Relaxed structures from a DFT study of Cd on Ge's site in GeO2 (P42/mnm)

They can include metastable forms and reference structures, such as a clean host or a free molecule. Learned potentials proposed many of the starting structures, and made any amorphous part.

A periodic cell (CdGe31O64, charge -2), relaxed in r2SCAN with forces of up to 0.29 eV/Å left:
96
Lattice="0 8.8233 -5.7402 8.8233 0 -5.7402 -8.8233 0 -5.7402" pbc="T T T"
O 0.934 7.881 -15.546
O -1.371 7.458 -14.337
O 0.85 3.553 -12.924
O -0.859 5.273 -12.909
Ge -2.206 6.619 -12.914
Ge 2.211 6.612 -12.913
O -3.555 7.964 -12.908
O 0.863 7.96 -12.882
O 5.269 7.973 -12.925
O -1.348 3.055 -11.482
Ge -0.003 4.394 -11.482
O 1.356 5.743 -11.482
O -3.066 5.758 -11.482
O 7.342 7.35 -11.482
O -5.773 7.479 -11.482
O -1.353 7.474 -11.482
O 3.08 7.469 -11.482
O -3.554 3.555 -10.053
O -5.269 5.272 -10.054
O -0.859 5.272 -10.055
Ge 2.212 6.612 -10.05
O -3.555 7.965 -10.055
O 0.863 7.96 -10.081
Ge -2.2 2.2 -10.021
Ge 2.233 2.235 -10.044
O 0.849 3.554 -10.039
O 5.268 3.556 -10.039
O 3.555 5.271 -10.04
Ge -6.624 6.624 -10.019
Ge -2.206 6.619 -10.049
Ge 6.59 6.592 -10.047
O 5.268 7.973 -10.038
O -0.937 0.94 -9.809
Ge -0.002 0.001 -8.586
O -3.132 1.392 -8.581
O 1.368 1.367 -8.597
O 5.691 1.393 -8.642
O -5.748 3.078 -8.623
O -1.393 3.134 -8.582
O 3.075 3.078 -8.601
O 7.431 3.133 -8.642
Ge -4.412 4.413 -8.612
Ge 0 4.412 -8.611
Ge 4.411 4.413 -8.611
O -7.43 5.689 -8.581
O -3.075 5.749 -8.622
O 1.393 5.69 -8.643
O 5.749 5.749 -8.602
O -5.692 7.434 -8.582
O 3.131 7.434 -8.642
O -1.37 7.457 -8.627
O 0.935 7.883 -7.418
O -5.271 0.853 -7.185
O 3.552 0.861 -7.168
Ge -6.59 2.236 -7.179
Ge -2.213 2.213 -7.172
Ge 2.204 2.206 -7.176
Ge 6.623 2.2 -7.202
O -3.556 3.555 -7.184
O 0.858 3.553 -7.168
O 5.269 3.554 -7.17
O -5.268 5.271 -7.184
O -0.85 5.273 -7.185
O 3.554 5.272 -7.169
Ge -2.233 6.592 -7.176
Ge 2.199 6.624 -7.204
O -0.864 0.866 -7.142
Ge -4.431 -0.001 -5.742
Ge -0.001 0.001 -5.741
Ge 4.43 0.003 -5.742
O 5.769 1.348 -5.741
O -3.082 1.357 -5.742
O 1.351 1.352 -5.742
O -7.343 1.483 -5.742
O -5.707 3.119 -5.741
O -1.357 3.083 -5.742
O 3.064 3.067 -5.742
Ge -4.412 4.413 -5.742
Ge 0.001 4.431 -5.742
Ge 4.411 4.412 -5.742
O -3.117 5.706 -5.742
O 1.348 5.77 -5.741
Cd 0.004 8.822 -5.741
O -5.271 0.852 -4.299
O -0.864 0.866 -4.341
O 3.552 0.86 -4.315
Ge -2.213 2.214 -4.311
Ge 2.204 2.206 -4.308
O 0.857 3.553 -4.315
O -0.85 5.272 -4.298
Ge -4.413 0.002 -2.871
Ge -0.001 0.001 -2.897
Ge 4.411 0.001 -2.872
O 1.367 1.368 -2.886
Ge 0 4.412 -2.871
O -0.939 0.938 -1.675

A periodic cell (CdGe31O64, atomic moments summing to 1.9 μB), relaxed in r2SCAN with forces of up to 0.18 eV/Å left:
96
Lattice="0 8.8233 -5.7402 8.8233 0 -5.7402 -8.8233 0 -5.7402" pbc="T T T"
O 0.912 7.905 -15.602
O -1.36 7.467 -14.337
O 0.859 3.553 -12.923
O -0.86 5.267 -12.912
Ge -2.207 6.618 -12.908
Ge 2.212 6.612 -12.909
O -3.559 7.963 -12.912
O 0.865 7.957 -12.887
O 5.268 7.963 -12.923
O -1.337 3.043 -11.482
O 3.084 3.089 -11.482
Ge 0.001 4.405 -11.482
O 1.355 5.747 -11.482
O -3.067 5.756 -11.482
O 7.375 7.385 -11.482
O -5.783 7.489 -11.481
O -1.349 7.477 -11.482
O 3.076 7.471 -11.482
O -3.558 3.557 -10.053
O -5.266 5.269 -10.053
O -0.86 5.267 -10.052
Ge -2.206 6.618 -10.055
Ge 2.212 6.612 -10.055
O -3.559 7.963 -10.052
O 0.865 7.957 -10.076
Ge -2.226 2.226 -10.033
Ge 2.233 2.235 -10.022
O 0.857 3.552 -10.041
O 5.265 3.556 -10.044
O 3.557 5.269 -10.044
Ge -6.599 6.599 -10.033
Ge 6.589 6.591 -10.021
O 5.268 7.963 -10.04
O -0.916 0.916 -9.862
Ge 0 0 -8.552
O -3.096 1.37 -8.596
O 1.359 1.358 -8.597
O 5.728 1.371 -8.628
O -5.749 3.077 -8.629
O -1.372 3.098 -8.595
O 3.074 3.078 -8.594
O 7.452 3.098 -8.629
Ge -4.412 4.413 -8.612
Ge 0 4.413 -8.612
Ge 4.411 4.413 -8.612
O -7.453 5.727 -8.595
O -3.075 5.748 -8.629
O 1.371 5.727 -8.628
O 5.748 5.748 -8.594
O -5.729 7.455 -8.596
O -1.36 7.467 -8.627
O 3.094 7.455 -8.628
O 0.914 7.909 -7.362
O -5.27 0.862 -7.183
O 3.558 0.862 -7.172
Ge -6.59 2.235 -7.202
Ge -2.214 2.214 -7.169
Ge 2.205 2.207 -7.168
Ge 6.597 2.226 -7.19
O -3.558 3.557 -7.179
O 0.859 3.558 -7.172
O 5.265 3.557 -7.171
O -5.266 5.269 -7.179
O -0.858 5.274 -7.183
O 3.557 5.269 -7.17
Ge -2.234 6.59 -7.201
Ge 2.224 6.599 -7.19
O -0.866 0.868 -7.147
Ge -4.42 0.002 -5.742
Ge -0.001 0.001 -5.742
Ge 4.42 0 -5.742
O 1.348 1.348 -5.741
O 5.782 1.337 -5.742
O -7.377 1.442 -5.741
O -3.077 1.355 -5.742
O -1.356 3.079 -5.742
O 3.067 3.069 -5.742
Ge -4.412 4.413 -5.742
Ge -0.001 4.42 -5.742
Ge 4.411 4.412 -5.741
O -3.085 5.736 -5.741
O 1.337 5.782 -5.742
O -5.27 0.862 -4.3
O -0.866 0.868 -4.337
O 3.558 0.862 -4.312
Ge -2.213 2.214 -4.315
Ge 2.206 2.207 -4.315
O 0.859 3.558 -4.311
O -0.859 5.273 -4.301
Ge -4.412 0.001 -2.871
Ge -0.001 0.002 -2.932
Ge 4.411 0.001 -2.872
O 1.358 1.359 -2.886
Ge 0 4.413 -2.871
O -0.915 0.918 -1.621
Cd 0 0.001 -0.001

A periodic cell (CdGe31O64, charge -1, atomic moments summing to 0.9 μB), relaxed in r2SCAN with forces of up to 0.18 eV/Å left:
96
Lattice="0 8.8233 -5.7402 8.8233 0 -5.7402 -8.8233 0 -5.7402" pbc="T T T"
O 0.915 7.904 -15.598
O -1.364 7.462 -14.342
O 0.859 3.564 -12.926
O -0.861 5.269 -12.91
Ge -2.205 6.62 -12.915
Ge 2.212 6.612 -12.914
O -3.556 7.963 -12.91
O 0.862 7.961 -12.892
O 5.259 7.964 -12.927
O -1.341 3.05 -11.481
Ge 0.002 4.402 -11.482
O -3.066 5.758 -11.482
O 1.353 5.751 -11.483
O -5.777 7.485 -11.482
O -1.35 7.476 -11.482
O 3.072 7.471 -11.483
Ge 4.422 8.821 -11.482
O -3.556 3.556 -10.053
O -5.268 5.27 -10.054
O -0.861 5.27 -10.054
Ge 2.214 6.61 -10.051
O -3.557 7.963 -10.053
O 0.865 7.958 -10.076
Ge -2.215 2.215 -10.029
Ge 2.238 2.24 -10.046
O 0.858 3.562 -10.038
O 5.271 3.552 -10.034
O 3.553 5.272 -10.036
Ge -6.609 6.609 -10.033
Ge -2.205 6.62 -10.049
Ge 6.584 6.587 -10.046
O 5.26 7.965 -10.037
O -0.922 0.924 -9.854
Ge 0.004 8.82 -8.655
Ge -0.005 0.005 -8.569
O -3.105 1.375 -8.593
O 1.363 1.362 -8.602
O 5.723 1.372 -8.627
O -5.749 3.076 -8.625
O -1.376 3.107 -8.593
O 3.074 3.076 -8.599
O 7.451 3.101 -8.627
Ge -4.412 4.413 -8.611
Ge 0 4.413 -8.612
Ge 4.411 4.413 -8.612
O -7.452 5.724 -8.596
O -3.075 5.749 -8.624
O 1.375 5.718 -8.63
O 5.748 5.749 -8.599
O 3.104 7.45 -8.63
O -5.725 7.454 -8.597
O -1.365 7.463 -8.622
O 0.92 7.901 -7.37
O -5.262 0.86 -7.186
O 3.555 0.863 -7.17
Ge -6.585 2.24 -7.178
Ge -2.215 2.216 -7.172
Ge 2.203 2.205 -7.175
Ge 6.608 2.216 -7.189
O -3.554 3.553 -7.187
O 0.86 3.555 -7.17
O 5.267 3.556 -7.17
O -5.272 5.273 -7.189
O -0.859 5.263 -7.186
O 3.555 5.27 -7.169
Ge -2.239 6.585 -7.177
Ge 2.213 6.61 -7.194
O -0.866 0.867 -7.147
Ge -4.424 0.004 -5.742
Ge -0.001 0.001 -5.742
O 1.348 1.349 -5.742
O 5.775 1.341 -5.741
O -3.074 1.354 -5.741
O -7.345 1.48 -5.742
O -5.705 3.121 -5.741
O -1.354 3.075 -5.741
O 3.065 3.067 -5.742
Ge -4.412 4.413 -5.742
Ge -0.004 4.424 -5.742
Ge 4.411 4.412 -5.741
O -3.119 5.704 -5.741
O 1.34 5.775 -5.742
O -1.48 7.347 -5.742
O -5.26 0.862 -4.297
O -0.864 0.865 -4.332
O 3.555 0.862 -4.314
Ge -2.213 2.214 -4.31
Ge 2.204 2.205 -4.309
O 0.86 3.556 -4.313
O -0.86 5.261 -4.297
Ge -4.412 0.001 -2.871
Ge 4.411 0.001 -2.871
O 1.362 1.363 -2.881
Ge -0.001 4.412 -2.872
O -0.918 0.919 -1.625
Cd 0 0.001 -0.001

A periodic cell (CdGe77O156, charge -2), relaxed in r2SCAN:
234
Lattice="0 13.235 2.8701 -13.235 0 2.8701 8.8233 4.4117 11.4803" pbc="T T T"
O -5.28 0.858 1.43
O -0.858 5.28 1.43
Ge -2.197 2.197 1.463
O -0.936 0.936 1.672
O -7.48 1.355 2.87
O -3.14 1.396 2.907
O 1.373 1.374 2.882
O -11.75 1.485 2.87
O -10.098 3.137 2.87
O -5.755 3.064 2.872
O -1.397 3.139 2.908
Ge -8.799 4.436 2.87
Ge -4.406 4.406 2.87
Ge -0.01 4.42 2.875
O -7.468 5.767 2.87
O -3.064 5.755 2.873
O 1.35 5.761 2.874
O -5.767 7.468 2.87
O -1.355 7.481 2.87
Ge -4.436 8.799 2.87
Ge -0.001 8.84 2.87
O -3.137 10.098 2.871
O -1.487 11.751 2.87
O -9.657 0.867 4.321
Ge -10.993 2.244 4.303
Ge -6.623 2.209 4.307
Ge -2.208 2.207 4.31
Ge 2.204 2.206 4.302
O -12.37 3.58 4.323
O -7.938 3.578 4.316
O -3.563 3.563 4.319
O 0.858 3.563 4.311
O -9.66 5.301 4.313
O -5.276 5.276 4.301
O -0.849 5.295 4.315
Ge -11.029 6.618 4.305
Ge -6.622 6.621 4.311
Ge -2.209 6.623 4.307
Ge 2.202 6.623 4.305
O -3.578 7.937 4.316
O -7.966 7.965 4.306
O 0.855 7.958 4.301
O -9.682 9.682 4.309
O -5.301 9.66 4.314
O -0.867 9.658 4.321
Ge -6.619 11.029 4.305
Ge -2.244 10.994 4.305
O -3.58 12.37 4.323
O 0.933 12.298 4.544
O -10.152 3.086 5.748
O -5.757 3.063 5.743
O -1.353 3.072 5.747
O 3.065 3.062 5.735
Ge -8.817 4.424 5.741
Ge -4.417 4.417 5.736
Ge -0.002 4.417 5.741
O -7.476 5.767 5.745
O -3.063 5.757 5.743
O 1.346 5.762 5.741
O -10.173 7.483 5.742
O -5.768 7.476 5.746
O -1.353 7.478 5.747
O 3.059 7.48 5.741
Ge -8.83 8.83 5.741
Ge -4.424 8.817 5.742
Ge 0.007 8.82 5.745
O -11.894 10.184 5.739
O -7.483 10.172 5.742
O -3.086 10.151 5.748
O -10.186 11.895 5.74
O -5.762 11.884 5.744
Cd -13.233 13.234 5.74
Ge -8.841 13.236 5.74
Ge -4.42 13.245 5.745
O 1.395 10.096 5.777
O -1.375 11.863 5.753
Ge -0.001 13.236 5.769
Ge -6.62 2.206 7.176
Ge -2.206 2.206 7.175
O -7.961 3.561 7.177
O -3.556 3.555 7.167
O 0.861 3.557 7.172
O 5.262 3.553 7.168
O -9.68 5.279 7.177
O -5.274 5.274 7.166
O -0.854 5.273 7.178
O 3.531 5.258 7.166
Ge -6.624 6.624 7.179
Ge -2.206 6.62 7.175
Ge 2.205 6.617 7.175
O 0.845 7.942 7.185
O -7.971 7.97 7.177
O -3.561 7.961 7.178
O -9.686 9.686 7.172
O -5.279 9.681 7.177
O -0.858 9.675 7.183
O 3.559 9.676 7.195
Ge -11.04 11.039 7.202
Ge -6.624 11.033 7.175
Ge -2.206 11.031 7.172
Ge 2.207 11.027 7.179
O -7.959 12.38 7.171
O -3.564 12.377 7.181
O 0.861 12.373 7.22
O -5.295 14.084 7.185
O -0.862 14.097 7.22
O -5.762 3.059 8.602
O -1.34 3.059 8.603
O 3.066 3.059 8.604
Ge -8.826 4.414 8.609
Ge -4.412 4.412 8.594
Ge 0.005 4.41 8.61
Ge 4.408 4.418 8.606
O -7.485 5.766 8.604
O -3.059 5.762 8.601
O 1.35 5.758 8.61
O 5.686 5.806 8.574
O -5.766 7.485 8.604
O -1.35 7.477 8.615
O 3.068 7.471 8.61
Ge -8.836 8.835 8.611
Ge -4.414 8.827 8.608
Ge 0.002 8.82 8.612
Ge 4.424 8.812 8.609
O -7.48 10.176 8.611
O -3.062 10.17 8.605
O 1.354 10.162 8.617
O -10.098 11.84 8.647
O -5.762 11.889 8.611
O -1.353 11.885 8.619
O 3.073 11.881 8.617
Ge -8.82 13.228 8.615
Ge -4.417 13.237 8.611
Ge 0 13.234 8.626
Ge 4.415 13.233 8.612
O -7.478 14.587 8.617
O -3.072 14.588 8.617
O 1.35 14.587 8.619
O -3.55 3.55 10.001
O 0.883 3.563 10.035
O -5.273 5.273 10.001
O -0.848 5.269 10.039
O 3.547 5.267 10.049
Ge -6.619 6.619 10.042
Ge -2.206 6.616 10.048
Ge 2.212 6.614 10.045
Ge 6.628 6.607 10.019
O -7.971 7.97 10.025
O -3.554 7.972 10.038
O 0.867 7.966 10.043
O 5.274 7.961 10.049
O -5.258 9.704 10.036
O -0.851 9.686 10.043
O 3.559 9.676 10.044
Ge -6.617 11.03 10.046
Ge -2.206 11.027 10.045
Ge 2.213 11.023 10.042
O -3.558 12.373 10.043
O 5.268 12.368 10.044
O -5.273 14.089 10.049
O 3.549 14.085 10.043
Ge 2.207 15.44 10.045
O -7.943 12.389 10.055
O 0.862 12.372 10.055
O -9.675 14.093 10.052
O -0.857 14.092 10.054
O -5.807 7.549 11.444
Ge -4.411 4.411 11.452
Ge 0.008 4.402 11.476
Ge 4.428 4.411 11.481
O -3.038 5.784 11.468
O 1.35 5.762 11.477
O 5.773 5.752 11.481
O -1.326 7.495 11.472
O 3.071 7.474 11.479
O 7.483 7.462 11.481
Ge -4.419 8.827 11.476
Ge 0.012 8.83 11.479
Ge 4.418 8.817 11.479
O -7.471 10.167 11.48
O -3.059 10.169 11.474
O 1.356 10.171 11.475
O 5.761 10.164 11.479
O -5.758 11.885 11.48
O -1.349 11.89 11.478
O 3.064 11.879 11.475
Ge -4.41 13.23 11.48
Ge 0.005 13.229 11.485
Ge 4.405 13.223 11.48
O -7.477 14.584 11.486
O -3.059 14.575 11.474
O 1.345 14.583 11.477
O 5.739 14.561 11.473
O -5.346 5.346 12.678
O -0.832 5.276 12.898
Ge 2.207 6.618 12.915
Ge -2.168 6.653 12.916
O -3.545 7.99 12.899
O 0.889 7.987 12.907
O 5.271 7.964 12.912
O -5.267 9.688 12.919
O -0.834 9.71 12.904
O 3.554 9.681 12.915
Ge -6.614 11.024 12.916
Ge -2.203 11.024 12.914
Ge 2.21 11.026 12.909
Ge 6.617 11.029 12.915
O 5.248 12.345 12.907
O -3.563 12.352 12.905
O 0.864 12.37 12.92
O -5.27 14.083 12.91
O -0.849 14.083 12.902
O 3.526 14.069 12.905
O 7.958 14.068 12.898
Ge -6.617 15.441 12.919
Ge -2.204 15.439 12.911
Ge 2.211 15.438 12.914
Ge 6.581 15.403 12.917
O 5.245 16.779 12.899
O -5.763 11.886 14.347
O -1.348 11.892 14.348
Ge -4.402 13.227 14.346
O -3.015 14.507 14.313
O 1.343 14.583 14.348
O -5.785 16.273 14.339
O -1.272 16.25 14.313
Ge -4.411 8.806 14.351
O -3.057 10.166 14.35
Ge -0.006 13.24 14.35
O 3.068 16.292 14.351
O -3.477 16.709 15.547
O -3.554 12.367 15.79
Ge -2.215 15.449 15.757
O 0.868 16.789 15.791

A periodic cell (CdGe77O156, atomic moments summing to 1.8 μB), relaxed in r2SCAN:
234
Lattice="0 13.235 2.8701 -13.235 0 2.8701 8.8233 4.4117 11.4803" pbc="T T T"
Cd 0 0 0
O -5.269 0.86 1.433
Ge -2.227 2.227 1.449
O -0.86 5.27 1.433
O -0.915 0.916 1.621
O -11.787 1.444 2.87
O -7.476 1.351 2.869
O -3.101 1.373 2.89
O 1.361 1.361 2.884
O -10.138 3.098 2.87
O -5.757 3.066 2.87
O -1.374 3.101 2.89
Ge -8.807 4.428 2.87
Ge -4.415 4.416 2.87
Ge -0.001 4.419 2.875
O -7.471 5.764 2.87
O -3.065 5.758 2.87
O 1.349 5.763 2.872
O -5.764 7.471 2.87
O -1.351 7.477 2.869
Ge -4.428 8.808 2.87
Ge -0.004 8.828 2.87
O -3.097 10.137 2.87
O -1.448 11.792 2.87
O -9.668 0.867 4.315
Ge -10.996 2.24 4.327
Ge -6.618 2.208 4.305
Ge -2.212 2.211 4.316
Ge 2.206 2.206 4.313
O -12.37 3.566 4.316
O -7.955 3.563 4.309
O -3.56 3.56 4.305
O 0.858 3.558 4.309
O -9.673 5.282 4.308
O -5.273 5.274 4.302
O -0.855 5.28 4.31
Ge -11.028 6.619 4.307
Ge -6.618 6.617 4.307
Ge -2.207 6.619 4.304
Ge 2.206 6.621 4.305
O -7.962 7.961 4.304
O -3.564 7.955 4.309
O 0.86 7.967 4.303
O -9.674 9.674 4.31
O -5.281 9.673 4.309
O -0.866 9.67 4.315
Ge -6.62 11.028 4.307
Ge -2.24 10.996 4.327
O -3.568 12.369 4.317
O 0.912 12.318 4.491
O -5.759 3.065 5.738
O -1.35 3.07 5.745
O 3.065 3.064 5.742
Ge -8.816 4.422 5.743
Ge -4.414 4.414 5.732
Ge 0.001 4.415 5.742
O -7.475 5.764 5.741
O -3.065 5.759 5.738
O 1.348 5.763 5.739
O -10.169 7.479 5.741
O -5.764 7.475 5.74
O -1.35 7.476 5.741
O 3.063 7.479 5.741
Ge -8.815 8.815 5.741
Ge -4.422 8.816 5.743
Ge 0 8.817 5.744
O -11.9 10.191 5.739
O -7.479 10.168 5.741
O -10.192 11.901 5.74
O -5.764 11.886 5.743
Ge -8.828 13.239 5.739
Ge -4.42 13.236 5.745
O -10.156 3.08 5.757
O 1.373 10.135 5.759
O -3.08 10.156 5.757
O -1.362 11.875 5.754
Ge 0 13.236 5.806
Ge -6.618 2.207 7.173
Ge -2.206 2.206 7.175
O -7.961 3.559 7.175
O -3.553 3.553 7.161
O 0.861 3.555 7.175
O 5.267 3.555 7.171
O -9.679 5.277 7.176
O -5.272 5.273 7.161
O -0.856 5.273 7.174
O 3.546 5.267 7.17
Ge -6.618 6.618 7.176
Ge -2.206 6.618 7.172
Ge 2.206 6.618 7.175
O -7.964 7.963 7.177
O -3.558 7.961 7.175
O 0.854 7.957 7.18
O -9.675 9.676 7.171
O -5.276 9.68 7.177
O -0.857 9.679 7.179
O 3.557 9.678 7.179
Ge -11.009 11.009 7.188
Ge -6.621 11.029 7.176
Ge -2.206 11.03 7.184
Ge 2.21 11.024 7.185
O -7.968 12.375 7.173
O -3.559 12.377 7.18
O 0.862 12.372 7.22
O -5.28 14.09 7.18
O -0.863 14.098 7.219
O -5.759 3.063 8.601
O -1.342 3.062 8.605
O 3.063 3.062 8.609
Ge -8.824 4.413 8.608
Ge -4.411 4.412 8.581
Ge 0.003 4.413 8.608
Ge 4.405 4.412 8.606
O -7.481 5.763 8.605
O -3.063 5.759 8.6
O 1.351 5.759 8.611
O 5.725 5.783 8.591
O -5.763 7.482 8.605
O -1.348 7.477 8.609
O 3.068 7.476 8.609
Ge -8.822 8.822 8.612
Ge -4.412 8.825 8.608
Ge 0 8.822 8.613
Ge 4.41 8.825 8.609
O -7.479 10.171 8.611
O -3.064 10.17 8.612
O 1.351 10.165 8.616
O -10.137 11.864 8.63
O -5.763 11.888 8.61
O -1.349 11.888 8.621
O 3.069 11.884 8.616
Ge -8.817 13.235 8.615
Ge -4.415 13.234 8.613
Ge -0.001 13.235 8.639
Ge 4.412 13.234 8.612
O -7.475 14.585 8.612
O -3.07 14.585 8.616
O 1.347 14.583 8.62
O -3.548 3.548 10.002
O 0.868 3.557 10.04
O -5.274 5.275 10.001
O -0.853 5.27 10.041
O 3.556 5.272 10.048
Ge -6.622 6.623 10.036
Ge -2.206 6.617 10.037
Ge 2.209 6.618 10.044
Ge 6.598 6.638 10.032
O -7.969 7.969 10.041
O -3.555 7.968 10.041
O 0.864 7.967 10.044
O 5.264 7.971 10.05
O -5.266 9.69 10.04
O -0.853 9.686 10.045
O 3.552 9.684 10.044
Ge -6.617 11.029 10.045
Ge -2.206 11.029 10.048
Ge 2.207 11.029 10.045
O -3.556 12.374 10.046
O 5.267 12.37 10.044
O -9.679 14.092 10.049
O -5.273 14.092 10.045
O 3.549 14.088 10.045
Ge 2.206 15.44 10.048
O -7.957 12.38 10.05
O 0.861 12.374 10.06
O -0.859 14.094 10.059
Ge -4.412 4.411 11.414
Ge 0.008 4.411 11.475
Ge 4.416 4.407 11.481
O 5.78 5.746 11.481
O -3.05 5.772 11.467
O 1.352 5.761 11.478
O -5.784 7.512 11.461
O -1.332 7.491 11.463
O 3.067 7.479 11.479
O 7.488 7.456 11.481
Ge -4.412 8.83 11.477
Ge 0.011 8.831 11.478
Ge 4.403 8.832 11.48
O -7.475 10.168 11.48
O -3.062 10.171 11.479
O 1.353 10.172 11.48
O 5.757 10.168 11.479
O -5.759 11.884 11.481
O -1.347 11.888 11.483
O 3.063 11.883 11.48
Ge -4.413 13.232 11.479
Ge 0.002 13.233 11.488
Ge 4.404 13.225 11.478
O -7.477 14.583 11.479
O -3.062 14.577 11.475
O 1.347 14.582 11.482
O 5.745 14.567 11.464
O -5.325 5.328 12.729
O -0.844 5.278 12.904
Ge 2.208 6.619 12.914
Ge -2.171 6.651 12.893
O -3.546 7.977 12.906
O 0.87 7.974 12.912
O 5.263 7.973 12.911
O -5.272 9.68 12.918
O -0.848 9.692 12.912
O 3.55 9.686 12.916
Ge -6.618 11.026 12.915
Ge -2.205 11.028 12.916
Ge 2.206 11.03 12.914
Ge 6.617 11.028 12.914
O -3.557 12.367 12.911
O 0.862 12.373 12.919
O 5.261 12.365 12.912
O -5.27 14.088 12.912
O -0.852 14.087 12.915
O 3.543 14.083 12.912
O 7.958 14.081 12.904
Ge -6.618 15.441 12.907
Ge -2.199 15.435 12.905
Ge 2.207 15.439 12.916
Ge 6.584 15.407 12.894
O 5.257 16.78 12.905
O -5.761 11.884 14.349
Ge -4.41 13.227 14.346
O -3.038 14.546 14.331
O -5.773 16.286 14.337
O -1.311 16.274 14.331
Ge -4.408 8.819 14.351
O -3.061 10.17 14.352
O -1.347 11.889 14.351
Ge 0.004 13.231 14.35
O 1.346 14.581 14.351
O 3.064 16.296 14.352
O -3.497 16.731 15.6
O -3.551 12.377 15.788
Ge -2.185 15.42 15.771
O 0.858 16.786 15.788
